Task: estimate the PBEsol result for the point defect V_Ge⁰ (site 1 of 8) in Ge4Si3 (R3m) (Ge-rich environment, 42 atoms per supercell) (remark: doubtful).
Answer: formation energy 2.56 eV

Q: What does r²SCAN give for the (110) surface plane of tetrataenite (FeNi) (8.7 Å slab)?
A: The work function is 4.61 eV.

Task: estimate the PBE result for Al5GaAs5P (Pm).
Answer: volume 23.1 Å³/atom

In the lab, Sb2Se3 (orthorhombic, Pbnm setting, Pnma) shows an ionisation energy of 5.13 eV ((100) face, XPS valence band edge and secondary electron cut-off).
Q: What does HSE06+D3(BJ) give for a two-dimensional crystal of rhombohedral Sb2Se3 (2-layer slab) (remark: doubtful: the step to a band edge, which was taken from another method's bands, may not hold here)?
A: The ionization potential is 5.34 eV.

Q: What does vdW-DF-cx give for Ta substituting for Hf in Al4Hf2C5 (C2/m) (1 in 6) (remark: doubtful: it includes the strain energy of another functional's geometry)?
A: The substitution energy is 0.76 eV.

Q: What does HSE06 give for HfSn2SiO8 (Pmmm)?
A: The theoretical band gap is 3.39 eV.

Q: What does PBE+D3(BJ) give for the point defect As_S (next to 3 Nb) in NbTaS2Se2 (P3m1) (5.56% As substitution)?
A: The density of states within about 0.4 eV of the Fermi level is 0.564 states/eV per atom.

Q: What does PBEsol give for the point defect Ge_C⁰ in Si4Ge3C (P-43m) (64-atom host supercell, chemical potentials taken from the elemental phases)?
A: The formation energy is -1.56 eV.

Task: estimate the r²SCAN result for Ga2InAl3P2Sb4 (C2).
Answer: electron effective mass 0.11 m_e

Task: estimate the PBE+D3(BJ) result for In3GaSe2S2 (P3m1).
Answer: hole mass (harmonic mean over directions) 0.197 m_e and energy of mixing from In2SeS and Ga2SeS in the P-6m2 structure 23.40 meV/atom

Q: What does PET-OMAD-S (machine-learned potential) give for Zr2CN (R-3m)?
A: The volume is 12.3 Å³/atom.

Q: What does LDA give for GaBN2 (11-20) (P3m1) (5.7 Å slab) (remark: doubtful: it includes the strain energy of another functional's geometry)?
A: The surface energy is 0.40 J/m2.